DFT results

AlCuNiCo (space group I-4m2, no. 119)
functional: SevenNet-l3i5 (machine-learned potential)
remark: without LO-TO splitting
maximum zone-center phonon frequency (no LO-TO splitting): 326 1/cm

GaIn<sub>3</sub>N<sub>4</sub> (space group Pm, no. 6), +2.4% shear strain between [010] and [100]
functional: r²SCAN
remark: without LO-TO splitting
maximum zone-center phonon frequency (no LO-TO splitting): 624 1/cm

Ag<sub>6</sub>NBr<sub>3</sub> (space group Fm-3m, no. 225)
functional: PET-OMat-S (machine-learned potential)
remark: without LO-TO splitting
maximum zone-center phonon frequency (no LO-TO splitting): 440 1/cm

cubic zinc-blende aluminium nitride, on the lattice of GaN
functional: GGA-PBEsol
remark: without LO-TO splitting
maximum zone-center phonon frequency (no LO-TO splitting): 578 1/cm
experiment: AlN (F-43m): highest zone-centre phonon 646 cm⁻¹ (film, infrared spectroscopic ellipsometry)

HgInB<sub>2</sub>C<sub>2</sub> (space group P-3m1, no. 164)
functional: rVV10
remark: without LO-TO splitting
maximum zone-center phonon frequency (no LO-TO splitting): 763 1/cm

hexagonal close-packed platinum
functional: EAM (force field)
remark: without LO-TO splitting
maximum zone-center phonon frequency (no LO-TO splitting): 151 1/cm

scandium orthotantalate (space group P-4m2, no. 115)
functional: SevenNet-l3i5+D3(BJ) (machine-learned potential)
remark: without LO-TO splitting
maximum zone-center phonon frequency (no LO-TO splitting): 687 1/cm

LiSrP (space group P-62m)
functional: PET-OMat-S (machine-learned potential)
remark: without LO-TO splitting
maximum zone-center phonon frequency (no LO-TO splitting): 330 1/cm

SnSi<sub>5</sub> (space group P3m1, no. 156)
functional: r²SCAN
remark: without LO-TO splitting
maximum zone-center phonon frequency (no LO-TO splitting): 494 1/cm

SiGe (space group Pmm2, no. 25), +3% biaxial strain in the (001) plane, other dimensions held
functional: DFT-LDA
remark: without LO-TO splitting
maximum zone-center phonon frequency (no LO-TO splitting): 444 1/cm
experiment: Si0.5Ge0.5 (diamond-type random alloy, Fd-3m): highest zone-centre phonon 490 cm⁻¹ (film, 300 K, Raman scattering)

MnCoPb (space group F-43m)
functional: MACE-MPA-0 (machine-learned potential)
remark: without LO-TO splitting
maximum zone-center phonon frequency (no LO-TO splitting): 183 1/cm

NaBiF2Br2 (space group P4mm), biaxially strained by +2% in the (001) plane, cell otherwise fixed
functional: GGA-PBE
remark: without LO-TO splitting
maximum zone-center phonon frequency (no LO-TO splitting): 266 1/cm

LaLuAl2O6 (space group I-42m)
functional: GGA-PBE
remark: without LO-TO splitting
maximum zone-center phonon frequency (no LO-TO splitting): 738 1/cm

Ge<sub>3</sub>Si (space group P-4m2, no. 115), -2% biaxial strain in the (100) plane
functional: GGA-PBEsol
remark: without LO-TO splitting
maximum zone-center phonon frequency (no LO-TO splitting): 410 1/cm

Li<sub>4</sub>Cl<sub>3</sub>Br (space group Cmmm, no. 65), -2% uniaxial strain along [100]
functional: GGA-PBE
remark: without LO-TO splitting
maximum zone-center phonon frequency (no LO-TO splitting): 400 1/cm

LuH<sub>2</sub>Cl (space group P6/mmm, no. 191)
functional: GGA-PBEsol
remark: without LO-TO splitting
maximum zone-center phonon frequency (no LO-TO splitting): 1429 1/cm